Crystal & Space group & System & Method & Remark & Result & lab value \\
\hline
gallium monophosphide & I4mm, No. 107 & - & PET-OMAD-S (machine-learned potential) & - & volume 17.7 A^3/atom & GaP (F-43m): volume = 20.24 Å³/atom (diffraction) \\
NaLuRuH6 & F-43m & - & SCAN & doubtful & directional harmonic mean hole mass ⟨1/m$_h$*⟩⁻¹ 9.235 m0 & - \\
Ga1 N6 Sc2 Y3 & C2/m, No. 12 & - & MACE-MPA-0 (machine-learned potential) & - & polycrystalline shear modulus in the Voigt-Reuss-Hill approximation 93.95 GPa; E$_{Hill}$ 238.2 GPa; isotropic Poisson ratio (VRH) 0.268; isotropic aggregate V$_P$ 7.374 km/s; transverse elastic wave velocity in the polycrystal 4.154 km/s; Θ$_D$ (elastic) 585.5 K & - \\
RbPtO6I & P312 & +1.6% biaxial strain in the (11-20) plane, other dimensions held & N12-SX & - & calculated minimum direct band gap 3.824 eV & - \\
Be3 Hg2 Se6 Zn1 & P3m1, No. 156 & - & PBEsol & - & polycrystalline shear modulus in the Voigt-Reuss-Hill approximation 24.19 GPa; E$_{Hill}$ 64.26 GPa; elastic modulus C$_{11}$ 88.91 GPa; elastic modulus C$_{12}$ 40.75 GPa; elastic modulus C$_{13}$ 41.64 GPa; elastic modulus C$_{33}$ 149.1 GPa & - \\
Ge1 La2 O6 Ti1 & R$\bar{3}$, No. 148 & - & rSCAN & - & average electron effective mass 0.75 m0 & - \\
ordered Sb$_2$Te$_{2.75}$S$_{0.25}$ & Pm, No. 6 & - & rVV10 & - & maximum phonon frequency at Γ (simulation cell) 246.8 cm^-1; Sb$_2$S$_3$–Sb$_2$Te$_3$ mixing energy (Pnma endmembers as reference) 7.067 meV per atom & - \\
In2 N5 Sc2 Y1 & C2/m, No. 12 & - & HISS & - & calculated minimum direct band gap 3.167 eV & - \\